DFT (PBE) predicts that Sn₃Te₂ (P2₁/m) has an energy of formation of -0.08 eV/atom.
DFT (PBEsol) gives ordered Ta₁.₅Nb₀.₅O₅ (Cm) (+1.5% biaxial strain in the (100) plane) an energy relative to the unstrained cell of 7.907 meV/atom and a mean in-plane stress, positive in tension of 6.253 GPa.
MACE-MPA-0+D3(BJ) (machine-learned potential) predicts that orthorhombic Sb₂Se₃ (Pnma) has a volume of 27.4 Å³/atom. In experiments on it, the volume is 26.92 Å³/atom (diffraction).
DFT (LDA) predicts that Ni2PAsSe6 (Cm) has a density of states within about 0.2 eV of the Fermi level of 0.663 states/eV per atom.
SCAN predicts that HfS₄V (C2/m) (spins ferromagnetic) has a density of states within about 0.4 eV of the Fermi level of 0.353 states/eV per atom, a spin polarisation near the Fermi level of 81.82 % and a largest spin moment on one atom of 1.200 μB.
DFT (PBE) predicts that Ba₂GaO₆Ta (P4/mmm) (remark: doubtful) has a hole mass (harmonic mean over directions) of 1.449 m_e.
WC gives CoFe₂Ni₅ (Pmmm) (-0.8% biaxial strain in the (100) plane) a density of states within about 0.2 eV of the Fermi level of 0.634 states/eV per atom, a spin polarisation near the Fermi level of -54.97 % and a largest spin moment on one atom of 2.737 μB.
DFT (PBE) predicts that ordered PbZr₀.₅Ti₀.₅O₃ (P4mm) has a calculated smallest direct gap of 2.878 eV.
GFN1-xTB (tight binding) predicts that ordered Si₀.₅Sn₀.₅ (P6₃mc) has a volume of 27.5 Å³/atom.
hybrid DFT (HSE06) gives tetragonal O₃SrTi (I4/mcm) a calculated band gap of 3.35 eV. As measured, it has a band gap of 3.22 eV (perovskite, single crystal, 8 K, photoluminescence).
DFT (PBEsol) gives AuNi₂Pb (Fm3̄m) a density of 14.43 g/cm³, a mean distance to the nearest neighbour of 2.691 Å, a lattice constant a of 6.215 Å and a mean distance from the Pb site to its 8 nearest neighbours of 2.691 Å.
r²SCAN+rVV10 predicts that CdI2-type Te₂Ti (remark: without LO-TO splitting) has a top optical phonon of 270 cm-1.
DFT (PBE) gives As₆Co₃NiSb₆ (R3̄) a net moment of 0.00 μB/atom.
SevenNet-l3i5 (machine-learned potential) gives BaHfO₆PbZr (Pmm2) (remark: without LO-TO splitting) a top optical phonon of 742 cm-1.
r²SCAN+rVV10 predicts that ThAl (Cmcm) has a volume of 26.7 Å³/atom.
MACE-MPA-0 (machine-learned potential) predicts that Ge₃Ni₄Pt₄Ti₅ (Pm) has a volume of 14.6 Å³/atom.